Compound & Symmetry & Functional & E_form [eV/atom] & experimental value \\
\hline
PtCu3 & Pm-3m & vdW-DF2 & -0.14 & formation enthalpy -43.2 kJ/mol, or -0.112 eV per atom \\
CsAg₅Te₃ & P4₂/mnm, #136 & r2SCAN0 & -0.48 & - \\
half-Heusler TiCoSb & - & BEEF-vdW & -0.57 & - \\
zincblende BeSe & - & PBEsol & -0.80 & - \\
baghdadite (Ca₃ZrSi₂O₉) & - & r2SCAN & -3.40 & - \\
C15 ZrFe2 & Fd-3m & HSEsol & -0.13 & formation enthalpy -75 kJ/mol \\
CsTa₃O₆(SeO₃)₂ & P3̄m1, #164 & r2SCANh & -2.32 & - \\
Sr3Cu2Sc2O5S2 & I4/mmm & HSE06 & -2.55 & - \\
scheelite ZrGeO₄ & - & r2SCAN+D4 & -2.86 & - \\
α-SnSe & - & r2SCAN0 & -0.44 & formation enthalpy -88.7 kJ/mol (298.15 K) \\
beta-pyrochlore CsOs₂O₆ & - & r2SCAN0 & -1.23 & - \\
monoclinic NaNiO₂ & - & r2SCANh & -1.48 & - \\